| Formula | Space group | Case | Theory | Remark | Result | experiment |
|---|---|---|---|---|---|---|
| Rh3Ga(100) slab | Pmmn | 6.6 Å film | r²SCAN | - | mean nearest-neighbor separation 2.635 Å; extent of the slab's atomic coordinates along the surface normal 4.492 Å; minimum atomic pair distance r_min 2.621 Å | - |
| NbSi | P213 | vanadium atom occupying a Nb lattice site, 1 in 16 | HSE06 | - | ΔE_sub 0.38 eV | - |
| RbScTe2(11-20) slab | R-3m | 8.5 Å film | HSE06 | - | computed min. direct gap 2.160 eV | - |
| LaTaN2O | P21/m | (010) surface, 3.9 Å film | r²SCAN+D3(BJ)-ATM | - | CBM depth below vacuum 1.39 eV | - |
| MgSn2Sb2(100) slab | Cmc21 | 7.1 Å film | HSE06 | - | computed electronic band gap 0.00 eV | - |
| Ca5Ge3O | Fmmm | Co substituting for Ge (8-fold site), 1 in 12 | LDA | - | density of electronic states g(E) within roughly 0.4 eV on either side of the Fermi level 0.638 states/eV per atom; spin polarization around the Fermi energy -23.39 %; total spin moment per cell 1.912 μB; largest on-site spin moment 1.654 μB | - |
| Fe3Pt4Ni2(100) slab | C2/m | 11.8 Å film | HSE06 | - | magnetic moment 1.50 Bohr magnetons per atom | - |
| CeTiGe(100) slab | I4/mmm | 4.0 Å film | r²SCAN | - | magnetic moment 0.96 Bohr magnetons per atom | - |
| Ba2Ag(010) slab | Pnma | 9.5 Å film | PBEsol | - | surface energy σ 0.45 J m-2 | - |
| T′-phase lanthanum cuprate | - | - | MACE-MPA-0 (machine-learned potential) | - | volume 14.7 A^3/atom | La2CuO4 (Cmce): volume 13.58 Å³/atom (diffraction) |
| MgZn2O3 | P-3m1 | (10-10) surface, 10.4 Å film | r²SCAN | - | CBM depth below vacuum 5.02 eV | - |
| BiSb3As4Se4 | Cm | - | MACE-MPA-0 (machine-learned potential) | doubtful: it includes the strain energy of another functional's geometry | E_f -0.07 eV per atom | - |
| Ta4AlB10 | P6/mmm | Ti atom occupying a Ta lattice site (TiTa) (site 1 of 2), 25% Ti | r²SCAN+SOC | - | density of electronic states g(E) within roughly 0.4 eV on either side of the Fermi level 0.203 states/eV per atom | - |
| Sc6Sb2As3Te | C2/m | neutral Sc-on-Sb antisite (ScSb), 36-atom cell, from the pure elements | r²SCAN+SOC | doubtful: it includes the strain energy of another functional's geometry | formation energy E_f 4.25 eV | - |
| Pd2Ni(001) slab | I4/mmm | 21.8 Å film | r²SCAN | doubtful: it includes the strain energy of another functional's geometry | surface energy σ 1.60 J m-2 | - |
| Y4Rh3Pt | P4/mmm | - | r²SCAN | - | density of electronic states g(E) within roughly 0.4 eV on either side of the Fermi level 0.464 states/eV per atom | - |
| InSb5Te9 | P3m1 | Si substituting for Sb (site 4 of 5), 6.67% Si | LDA | doubtful: the moment doesn't fit the electron count, so bands are partly filled on this k-mesh | total spin moment per cell 0.502 μB; largest on-site spin moment 0.067 μB | - |
| TaSnPt2Se8 | Pm | - | rVV10 | - | E_f -0.41 eV per atom | - |
| TaW2Mo5 | I4/mmm | vanadium atom occupying a W lattice site, 1 in 8 | HISS | - | density of electronic states g(E) within roughly 0.4 eV on either side of the Fermi level 0.348 states/eV per atom | - |
| BaPdAg2 | R-3m | (11-20) surface, 4.6 Å film | HLE17 | - | density of electronic states g(E) within roughly 0.2 eV on either side of the Fermi level 0.395 states/eV per atom | - |
| PdPtCo2Ge2 | P4mm | neutral Ge-on-Co antisite (GeCo), 24-atom cell, from the pure elements | PET-OMat-S (machine-learned potential) | - | formation energy E_f 0.53 eV | - |
| Fe5Al6 | C2/m | Cr substituting for Fe (8-fold site), 1 in 15 | PBEsol | - | density of electronic states g(E) within roughly 0.4 eV on either side of the Fermi level 0.933 states/eV per atom; spin polarization around the Fermi energy -43.58 %; total spin moment per cell 13.08 μB; largest on-site spin moment 2.310 μB | - |
| Ce2O2S | P-3m1 | (11-20) surface, 5.9 Å film | PBEsol | - | surface energy σ 1.12 J m-2 | - |
| AuAg6Zn2(001) slab | C2/m | 9.5 Å film | r²SCAN | - | density of electronic states g(E) within roughly 0.2 eV on either side of the Fermi level 0.263 states/eV per atom | - |